Calculated properties

## Nb5Ir7 [#25]
r²SCAN results
calculated band gap Eg: 0.00 eV

## dolomite-type SrSn(BO3)2 [#148], Cl interstitial (Cl_i)
the study of a defect (r²SCAN, against HSE06's band edges) results
mid-gap defect formation energy in the most favourable chemical-potential limit: 3.63 eV
mid-gap formation enthalpy ΔHf of the Cl interstitial (Δμ_Cl = 0 relative to the element): 2.30 eV

## CaBeO2 [#122]
r²SCAN results
crystal density: 3.33 g/cm³
ΔE vs. competing phases: 187 meV/atom
cohesive energy (E_coh): 5.80 eV per atom

## PaCoAs [#156]
r²SCAN results
volume: 17.7 Å³/atom

## ordered Cu2Mg0.125Cd0.875SiS4 [#8], (010) surface plane
r²SCAN results
surface energy per unit area: 0.62 J m-2

## MoPd7 [#12]
r²SCAN results
volume: 14.8 Å³/atom

## Ti3Ni4Ga2 [P-3m1], (11-20) surface, no spin
r²SCAN results
work function φ: 4.28 eV

## Ni15InSi8O32 [#8]
r²SCAN+U results
G: 79 GPa
Young's modulus: 211 GPa

## ReCo7Pd24 [Pm-3m], (210) surface
r²SCAN results
surface energy per unit area: 1.91 J m-2

## Ba8MnNb7O28 [#8]
r²SCAN results
ΔHf: -2.98 eV per atom

## Ti2WHg [#123]
r²SCAN results
G: 57 GPa
Young's modulus: 153 GPa

## GdPt2In5Sn2 [#119]
r²SCAN results
volume: 23.2 Å³/atom

## wurtzite GaN [P63mc], (10-10) surface, atoms: as cut
r²SCAN+rVV10 results
IE (semilocal DFT): 5.86 eV
electron affinity (semilocal DFT): 3.50 eV
measured: electron affinity 4.06 eV ((10-10) face, scanning tunnelling spectroscopy in vacuum); GaN (P63mc): ionisation energy 7.5 eV (p-type; sum of electron affinity and band gap)

## ferrous tungstate [#2]
r²SCAN+U results
bulk modulus B: 149 GPa
measured: FeWO4 (P2/c): bulk modulus 136 GPa (powder, high-pressure XRD to 20 GPa)

## manganese(II) aluminate spinel
r²SCAN+U+rVV10 results
maximum on-site magnetic moment: 4.00 μ_B
Js: 0.00 T
E(lowest non-FM order) − E(FM): -30 meV per magnetic atom
measured: ordered moment 3.3 μB (spinel, for Mn, neutron diffraction)

## MgCoGe2O6 [#15]
HSE results
calculated band gap Eg: 3.18 eV